Calculated properties

ThPtGe (thorium platinum germanide) (P6₃/mmc, No. 194) | r²SCAN | mean atomic volume 21.9 Å³/atom
CsPbO(CO3) (P1) | r²SCAN | mean atomic volume 17.7 Å³/atom
Li₃NbO₄ (lithium niobium oxide) (P6₃mc, No. 186) | GGA-PBEsol | mean atomic volume 11.1 Å³/atom; vs measured: Li3NbO4 (C2/m): volume 9.39 Å³/atom (20 K, diffraction)
LiLa2AuO6 (R-3) | r²SCAN | mean atomic volume 12.3 Å³/atom